Calculated properties

Task: estimate the RS-DDH result for tetragonal BaN2Si (#122) (+2.4% (110) biaxial strain).
Answer: theoretical VBM–CBM gap 3.48 eV
As measured, unstrained BaN2Si (Cmce) has a band gap of 4.1 eV (powder, diffuse reflectance).

Task: estimate the DFT (LDA) result for Ti3NiPd2Ge3 (Amm2).
Answer: theoretical VBM–CBM gap 0.00 eV

Q: What does DFT (LDA) give for Ca3GaO (Pm-3m) (+1.6% biaxial strain in the (001) plane)?
A: The theoretical VBM–CBM gap is 0.00 eV.

Q: What does DFT-PBEsol give for tetragonal BaGa2Mg4Sn (#123)?
A: The theoretical VBM–CBM gap is 0.00 eV.

Q: What does GW (G0W0 from HSE06) give for tetragonal Hg4MgSe5 (#82)?
A: The theoretical VBM–CBM gap is 0.69 eV.

Task: estimate the r2SCAN+D4 result for Cu2GaBTe4 (I-4) (-1% uniaxial strain along [100]).
Answer: theoretical VBM–CBM gap 1.02 eV

Task: estimate the DFT-HSE06 result for rhombohedral F3LiPb (#160).
Answer: theoretical VBM–CBM gap 5.59 eV

Task: estimate the GW (G0W0 from HSE06) result for cubic AlIrRuTi (#216).
Answer: theoretical VBM–CBM gap 0.73 eV

Q: What does HSEsol give for cubic Co3NiRu4 (#229)?
A: The theoretical VBM–CBM gap is 0.00 eV.

Task: estimate the DSH+SOC result for thortveitite-type Ge2O7Sc2 (#12) (+0.75% (100) biaxial strain).
Answer: theoretical VBM–CBM gap 7.90 eV

Task: estimate the rSCAN result for cubic BeTe (#216).
Answer: theoretical VBM–CBM gap 2.34 eV
When BeTe (F-43m) is measured, the band gap is 2.8 eV (zinc blende, 300 K, indirect, optical reflection).

Q: What does evGW0@r2SCAN give for orthorhombic Be3HgS2Se2 (#25) (+1.6% (001) biaxial strain, out-of-plane dimension fixed)?
A: The theoretical VBM–CBM gap is 2.72 eV.

Task: estimate the DFT-PBEsol result for hexagonal CuInTi (#194).
Answer: theoretical VBM–CBM gap 0.00 eV

Task: estimate the DD-r2SCANH result for tetragonal Ba2HfS2Se2 (#139) (+1.2% (001) biaxial strain).
Answer: theoretical VBM–CBM gap 1.81 eV

Task: estimate the DFT (LDA) result for Cr3Si-type Mo3Si (constrained to the Ti3Si lattice).
Answer: theoretical VBM–CBM gap 0.00 eV
Experimentally, unstrained Mo3Si (Pm-3n) has a band gap of 0 eV (a metal, no gap).

Q: What does DFT-HSE06 give for tetragonal Au2GeSc2Sn (#115)?
A: The theoretical VBM–CBM gap is 0.41 eV.